{"compound": "AgAuCl4", "space_group": "C2/c", "system": "sheet, 2 layers", "method": "optB88-vdW", "VBM depth below vacuum [eV]": 7.02}
{"compound": "orthorhombic SiS₂", "space_group": "#72", "system": "Cu_Si, 1/12 substitution", "method": "MACE-MPA-0 (machine-learned potential)", "remark": "doubtful: it includes the strain energy of another functional's geometry", "energy of substitution [eV]": 3.65}
{"compound": "cubic GaSe", "space_group": "#225", "expt.": "GaSe (P63/mmc): volume 24.24 Å³/atom (diffraction)", "method": "DFT-PBEsol", "volume [Å3/atom]": 20.0}
{"compound": "tetragonal Ta₃Se₁₂I", "space_group": "#128", "method": "DFT (LDA)", "remark": "doubtful: it includes the strain energy of another functional's geometry", "ΔEf [eV per atom]": -0.56}
{"compound": "tetragonal Au₂In (101)", "space_group": "#140", "system": "13.6 Å thick film", "method": "DFT (LDA)", "remark": "doubtful", "electronic density of states near the Fermi level (within about 0.2 eV) [states/eV per atom]": 0.331}
{"compound": "hexagonal Ti₃Ir₂NiSi₃", "space_group": "#189", "method": "MACE-MPA-0 (machine-learned potential)", "incompressibility [GPa]": 175}
{"compound": "rhombohedral La₂SeF₂Cl₂", "space_group": "#166", "system": "neutral Seᵢ, 28-atom supercell, elemental reference states", "method": "r2SCAN+D3(BJ)-ATM", "formation energy E_f [eV]": 2.12}
{"compound": "Ba4Zn2Bi3Sb", "space_group": "Cm", "method": "PET-OMat-S (machine-learned potential)", "vt (polycrystal) [km/s]": 1.543, "θD from the mean sound velocity [K]": 150.9}
{"compound": "tetragonal MoPd₉Ag₂", "space_group": "#123", "system": "Mg_Ag, 1/4 substitution", "method": "vdW-DF-C09", "electronic density of states near the Fermi level (within about 0.4 eV) [states/eV per atom]": 0.962}
{"compound": "orthorhombic InGa₅P₆", "space_group": "#25", "system": "neutral V_P (site 1 of 4), supercell of 24 atoms", "method": "hybrid DFT (HSE06)", "calculated highest occupied to lowest unoccupied eigenvalue gap [eV]": 0.000}
{"compound": "Ti3Ir2Ge3", "space_group": "P-62m", "method": "r2SCAN+D3(BJ)", "electronic density of states near the Fermi level (within about 0.4 eV) [states/eV per atom]": 0.570}
{"compound": "ScNbGe", "space_group": "I4/mmm", "system": "(001) surface, 14.8 Å film", "method": "hybrid DFT (HSE06)", "electronic density of states near the Fermi level (within about 0.2 eV) [states/eV per atom]": 0.596}
{"compound": "monoclinic ordered MoS₀.₅SeTe₀.₅", "space_group": "#12", "system": "nanosheet, thickness 1 layer", "method": "HSE06+D3", "remark": "doubtful", "CBM depth below vacuum [eV]": 3.28}
{"compound": "trigonal Zr₃PtNiAuZn₃", "space_group": "#143", "system": "neutral Au_Zn, supercell of 27 atoms", "method": "DFT (r2SCAN)", "electronic density of states near the Fermi level (within about 0.4 eV) [states/eV per atom]": 0.582}
{"compound": "Ba4P2O", "space_group": "Cmce", "system": "(110) surface, 9.7 Å film", "method": "DFT-PBEsol", "calculated smallest direct gap [eV]": 1.049}
{"compound": "monoclinic Mg₃ScZr₂", "space_group": "#12", "system": "neutral V_Mg (next to 8 Mg, 2 Sc and 2 Zr), 36-atom supercell, elemental reference states", "method": "DFT (r2SCAN)", "formation energy E_f [eV]": 1.52}
{"compound": "stannite-type Cu₂ZnSiTe₄", "system": "In_Cu, 1/8 substitution", "method": "PET-OMAD-S (machine-learned potential)", "energy of substitution [eV]": 0.85}
{"compound": "Mn5Si3-type Zr5Si3", "space_group": "P63/mcm", "system": "Ca substituting for Zr (8-fold site), 5% Ca", "method": "DFT (LDA)", "electronic density of states near the Fermi level (within about 0.4 eV) [states/eV per atom]": 0.567}
{"compound": "tetragonal CaZrIr₂Al (100)", "space_group": "#119", "system": "6.3 Å thick film", "method": "r2SCAN+SOC", "remark": "doubtful: it includes the strain energy of another functional's geometry", "γ_surf [J m⁻²]": 1.49}
{"compound": "tetragonal HfCrN", "space_group": "#129", "method": "PBEsol+SOC", "calculated bandgap energy [eV]": 0.00}
{"compound": "tetragonal Ca₂Sc₂Sb₂P (100)", "space_group": "#139", "system": "9.7 Å thick film", "method": "r2SCAN+SOC", "remark": "doubtful: it includes the strain energy of another functional's geometry", "γ_surf [J m⁻²]": 0.63}
{"compound": "InMnF3", "space_group": "Ama2", "system": "(010) surface, 13.5 Å film", "method": "HISS", "remark": "not the ground state; doubtful: it includes the strain energy of another functional's geometry", "γ_surf [J m⁻²]": 0.16}
{"compound": "MgSc6Cu5", "space_group": "Cmmm", "system": "(010) surface, 6.9 Å film", "method": "DFT-PBEsol", "remark": "doubtful", "electronic density of states near the Fermi level (within about 0.2 eV) [states/eV per atom]": 1.042}
{"compound": "monoclinic InSnI₃ (110)", "space_group": "#12", "system": "12.9 Å thick film", "method": "DFT-PBEsol", "CBM depth below vacuum [eV]": 3.77}